r2SCAN+U gives V$_{4}$O$_{7}$F$_{6}$ in R3 a crystallographic density D$_{x}$ of 2.19 g/cm3.
r²SCAN gives VMnP$_{4}$ in Cm a crystallographic density D$_{x}$ of 4.82 g/cm3, a signed distance to the hull of all other phases (positive above) of 89 meV per atom, a crystal binding energy relative to isolated atoms of 4.05 eV per atom and a D(E$_{F}$) of 0.07 per eV per atom.
r2SCAN+U predicts that Li2FeCl4 in Imma has an enthalpy of formation of -1.70 eV per atom.
r2SCAN+rVV10 gives Ni$_{3}$TeO$_{6}$ in R3 a maximum atomic magnetic moment μ$_{max}$ of 1.64 μB, a magnetization of 0.23 T and an E(lowest non-FM order) − E(FM) of -17 meV per magnetic atom. Measurements on it find an ordered moment of 1.93 μB (for Ni, taken as equal on the three Ni sites, at 1.5 K, by neutron diffraction, on a powder).
GGA-PBE predicts that MnPdAu in I4mm has a calculated electronic band gap of 0.00 eV.
GGA-PBE gives Co7Ir in Fm-3m a volume of 11.5 Å³/atom.
HSE predicts that SrCa$_{4}$O$_{5}$ in Immm has an enthalpy of formation of -2.93 eV per atom.
r2SCAN+U predicts that AcBi2NiReO9 in P21 has an enthalpy of formation of -2.00 eV per atom.
HSE gives alpha-NaFeO2-type SrHfN$_{2}$ a calculated electronic band gap of 1.19 eV.
r2SCAN+U gives Gd$_{2}$MgMnO$_{6}$ in R$\bar{3}$ a transport spin polarization for the optimal current direction of 0.0 %, a largest altermagnetic band splitting of 0.00 eV and a mean altermagnetic spin-splitting energy ⟨ΔE⟩ of 0.000 eV.
r²SCAN predicts that Cr2Be3Si in P63/mmc has a total magnetic moment per atom of 0.00 μB/atom.
HSE gives K2As in Immm a calculated E$_{g}$^dir of 0.25 eV, a crystallographic density D$_{x}$ of 2.27 g/cm3 and a signed distance to the hull of all other phases (positive above) of 104 meV per atom.
r²SCAN gives MgPt2WO8 in C2/m (no spin) a crystallographic density D$_{x}$ of 8.88 g/cm3 and a crystal binding energy relative to isolated atoms of 5.04 eV per atom.
DD-r2SCANH with spin-orbit coupling gives CuInSnSe$_{4}$ in I$\bar{4}$ a calculated electronic band gap of 1.34 eV. Experiment gives CuInSnSe4 (tetragonal) a band gap of 0.71 eV.
r2SCAN+rVV10 gives GaSeBr in Pnma a crystallographic density D$_{x}$ of 4.64 g/cm3, a signed distance to the hull of all other phases (positive above) of -39 meV per atom and a crystal binding energy relative to isolated atoms of 3.24 eV per atom. In the lab, GaSeBr (phase not stated) shows a density of 3.96 g/cm³.
GGA-PBE predicts that Ba2LaAl3 in P63/mmc has a calculated electronic band gap of 0.00 eV.
r²SCAN predicts that Co4Be3 in R-3 has a crystallographic density D$_{x}$ of 6.96 g/cm3, a signed distance to the hull of all other phases (positive above) of 24 meV per atom, a crystal binding energy relative to isolated atoms of 4.46 eV per atom and a D(E$_{F}$) of 0.75 per eV per atom.
GGA-PBE gives CrB-type YSi in Cmcm a total magnetic moment per atom of 0.00 μB/atom.
r²SCAN gives Ac$_{2}$CuTcO$_{6}$ in P2$_{1}$/c a crystallographic density D$_{x}$ of 9.05 g/cm3, a signed distance to the hull of all other phases (positive above) of -16 meV per atom and a crystal binding energy relative to isolated atoms of 6.00 eV per atom.
r2SCAN+rVV10 gives Pb2CuO3 in Ibam a volume of 17.8 Å³/atom.
r²SCAN predicts that DySeF in P4/nmm has a crystallographic density D$_{x}$ of 8.20 g/cm3 and a signed distance to the hull of all other phases (positive above) of 26 meV per atom.
GGA-PBE predicts that Mg$_{2}$VNi$_{3}$Sb$_{3}$ in P3m1 has an enthalpy of formation of -0.33 eV per atom.
GGA-PBE predicts that ErCo4B4 in P42/nmc has a B$_{0}$ of 235 GPa.
r²SCAN gives Cs3LiCd2Sn2 in C2/m an enthalpy of formation of -0.30 eV per atom.
r2SCAN+U+rVV10 predicts that WHI$_{2}$ in Imm2 has a volume of 30.7 Å³/atom.
the free ion's multiplets predicts that Tb3Mg11Ru2 in P4/mmm has a 300 K effective moment of the f-block ion in the free-ion limit of 9.7 μB.
r²SCAN gives NaScSe$_{2}$ in Fd$\bar{3}$m an optical dielectric constant calculated with r2SCAN of 6.41.
GGA-PBE predicts that Li$_{3}$Y$_{3}$FeSb$_{2}$ in P$\bar{6}$2m has a volume of 22.2 Å³/atom.
r²SCAN predicts that LiCaFeF$_{6}$ in P312 has a crystallographic density D$_{x}$ of 3.25 g/cm3, a signed distance to the hull of all other phases (positive above) of -8 meV per atom and a crystal binding energy relative to isolated atoms of 4.80 eV per atom.
r²SCAN predicts that LaPd$_{3}$O$_{4}$ in Pm$\bar{3}$n has an enthalpy of formation of -1.54 eV per atom.
r2SCAN+U predicts that NaVF$_{3}$ in R$\bar{3}$ has a volume of 12.9 Å³/atom.
HSE06+D3 gives ZnBrCl in Cmc2$_{1}$ an enthalpy of formation of -1.17 eV per atom.